Compound, Symmetry, System, Functional, Result, experiment
Ba3ZrTi2O9, P4/mmm, +1.5% shear strain between [110] and [001], optB88-vdW, electron effective mass 0.66 electron masses, -
ordered GaSe₀.₅S₀.₅, #187, -2.4% uniaxial strain along [11-20], PET-MAD-S 1.6+D3(BJ) (machine-learned potential), "energy relative to the unstrained cell 4.464 meV/atom; uniaxial stress, positive in tension -2.637 GPa", -
TaNb₂VO₁₀, #6, +2% uniaxial strain along [010], r2SCAN, electron effective mass 2.36 electron masses, -
PbSiAs₂, #160, -, LDA, lowest optical phonon at the zone centre (negative if imaginary) 34.11 cm⁻¹, -
spinel dicobalt silicate, -, +1.6% biaxial strain in the (110) plane, PBEsol, density 5.237 g/cm³; mean distance to the nearest neighbour 1.777 Å; shortest distance from Co to its first shell of neighbours 2.065 Å; longest distance from Co to its first shell of neighbours 2.109 Å; strain normal to the (110) plane -1.549 %, "unstrained Co2SiO4 (spinel, Fd-3m): density 5.17 g/cm³"
InAlPSb, #25, on the lattice of InGaPSb, PET-MAD-S 1.6 (machine-learned potential), bulk modulus 59 GPa, -
caesium silver bismuth chloride (Cs₂AgBiCl₆), #123, at 6 GPa, LDA, density of states within about 0.2 eV of the Fermi level 0.111 states/eV per atom, -
C54 titanium disilicide, -, "+2.25% biaxial strain in the (001) plane, other dimensions held", PBE, calculated band gap 0.00 eV, "unstrained TiSi2 (Fddd): band gap 0 eV (a metal, no gap)"